DFT results

strontium aluminum niobate (P4/mmm); PBEsol; volume per atom: 11.9 Å³/atom
Sn5SSe3Te (R3m), +0.75% uniaxial strain along [0001]; r²SCAN; volume per atom: 28.3 Å³/atom
Co₂Sn₂Ge (P3̄m1); rMS-RPBEl; volume per atom: 16.2 Å³/atom
ordered Ba₀.₂₅Ca₀.₇₅O (Pm3̄m); PET-OMAD-S (machine-learned potential); volume per atom: 15.9 Å³/atom
MgHgSi₂Sb₄ (I4̄); PET-OMAD-S (machine-learned potential); volume per atom: 29.7 Å³/atom
Ta₂Nb₂AsN₃ (Pmm2), (001) in-plane biaxial strain of +1.6%; PBEsol; volume per atom: 12.4 Å³/atom
Hf₂V₂CN₃ (Cmmm); HSE06; volume per atom: 10.5 Å³/atom
LuInF₄ (C2/c); PET-MAD-S 1.6 (machine-learned potential); volume per atom: 17.9 Å³/atom
cobalt distannide (Fm3̄m), (001) in-plane biaxial strain of +0.5%; r²SCAN+rVV10+SOC; volume per atom: 19.1 Å³/atom [experiment: unstrained CoSn2 (I4/mcm): volume 18.42 Å³/atom (diffraction)]
NaO₂Cl (C2/c), ε_[001] = +0.5%, uniaxial; LDA; volume per atom: 13.7 Å³/atom
Au₄AgIn (C2/m), ε_[001] = -0.8%, uniaxial; PBEsol; volume per atom: 17.5 Å³/atom
MgCdSc8Zr2 (I4/mmm); HISS; volume per atom: 24.2 Å³/atom